According to HSE12s, tetragonal MgCuAl (I4mm) (remark: without LO-TO splitting) has a highest zone-center phonon frequency of 263 cm⁻¹.
At the DFT (LDA) level, double perovskite strontium aluminum tantalate (+1.2% uniaxial strain along [001]) (remark: without LO-TO splitting) shows a highest zone-center phonon frequency of 876 cm⁻¹.
At the DFT-r2SCAN level, monoclinic NiAg2Cu3 (P2/m) (remark: without LO-TO splitting) shows a highest zone-center phonon frequency of 243 cm⁻¹.
At the DFT-PBEsol level, cubic Zr6InSi (Pm-3) (remark: without LO-TO splitting) shows a highest zone-center phonon frequency of 236 cm⁻¹.
According to optB88-vdW, monoclinic BiSbTe3 (P2/m) (at 1 GPa) (remark: without LO-TO splitting) has a highest zone-center phonon frequency of 150 cm⁻¹. In experiments on BiSbTe3 (alloy, R-3m) at ambient pressure, the highest zone-centre phonon is 155.5 cm⁻¹ (Raman).
According to DFT-PBEsol, rhombohedral Zn2SnSiO6 (R3) (+2.4% biaxial strain in the (11-20) plane) (remark: without LO-TO splitting) has a highest zone-center phonon frequency of 714 cm⁻¹.
At the DFT-PBEsol level, orthorhombic Si4GeSn3 (Cmm2) (+4.5% biaxial strain in the (001) plane) (remark: without LO-TO splitting) shows a highest zone-center phonon frequency of 375 cm⁻¹.
According to DFT-r2SCAN, monoclinic Sr2MgAlIn2 (Cm) (+2.25% uniaxial strain along [010], other dimensions held) (remark: without LO-TO splitting) has a highest zone-center phonon frequency of 226 cm⁻¹.
According to PET-OMAD-S (machine-learned potential), tetragonal In5Ga2P7 (I-4m2) (on the lattice of In5Ga2As7) (remark: without LO-TO splitting) has a highest zone-center phonon frequency of 305 cm⁻¹.
At the DFT-r2SCAN level, tetragonal MnPd5P (P4/mmm) (remark: without LO-TO splitting) shows a highest zone-center phonon frequency of 324 cm⁻¹.
At the DFT-PBEsol level, K2NiF4-type dicalcium silicate (I4/mmm) (+2.4% uniaxial strain along [110]) (remark: without LO-TO splitting) shows a highest zone-center phonon frequency of 706 cm⁻¹.
At the rVV10 level, cubic RuNiMgGa (F-43m) (on the lattice of RuNiZnGa) (remark: without LO-TO splitting) shows a highest zone-center phonon frequency of 338 cm⁻¹.
At the DFT-r2SCAN level, monoclinic indium oxide (C2/m) (remark: without LO-TO splitting) shows a highest zone-center phonon frequency of 644 cm⁻¹. In the lab, In2O3 (cubic bixbyite, Ia-3) shows a highest zone-centre phonon of 636.2 cm⁻¹ (single crystal, 10 K, Raman spectroscopy).
At the DFT-HSE06 level, L11 PtCu (+1.5% biaxial strain in the (11-20) plane) (remark: without LO-TO splitting) shows a highest zone-center phonon frequency of 207 cm⁻¹.
At the PET-OMat-S (machine-learned potential) level, rhombohedral Cd5SSe4 (R3m) (remark: without LO-TO splitting) shows a highest zone-center phonon frequency of 258 cm⁻¹.
At the HISS level, rhombohedral SrAu2Ga (R-3m) (remark: without LO-TO splitting) shows a highest zone-center phonon frequency of 166 cm⁻¹.
According to DFT-PBEsol, Cd4BeSe2Te3 (Imm2) (remark: without LO-TO splitting) has a highest zone-center phonon frequency of 434 cm⁻¹.
At the DFT-r2SCAN level, rhombohedral RbK2LaBr6 (R3) (remark: without LO-TO splitting) shows a highest zone-center phonon frequency of 159 cm⁻¹.
According to DFT-PBEsol, tetragonal Tl2SnTe (I-42d) (remark: without LO-TO splitting) has a highest zone-center phonon frequency of 156 cm⁻¹.
According to DFT-PBEsol, rhombohedral ZnHfAs2 (R-3m) (remark: without LO-TO splitting) has a highest zone-center phonon frequency of 197 cm⁻¹.
At the DFT-r2SCAN level, AlB2-type scandium diboride (+3% uniaxial strain along [0001]) (remark: without LO-TO splitting) shows a highest zone-center phonon frequency of 764 cm⁻¹.
According to DFT-HSE06, rhombohedral PbB2SiO6 (R-3) (remark: without LO-TO splitting) has a highest zone-center phonon frequency of 1275 cm⁻¹.
At the DFT-PBEsol level, CaGeO3 perovskite (Pnma) (-2.25% biaxial strain in the (100) plane) (remark: without LO-TO splitting) shows a highest zone-center phonon frequency of 784 cm⁻¹.
According to PET-OMat-S (machine-learned potential), LaAgCu4 (F-43m) (remark: without LO-TO splitting) has a highest zone-center phonon frequency of 231 cm⁻¹.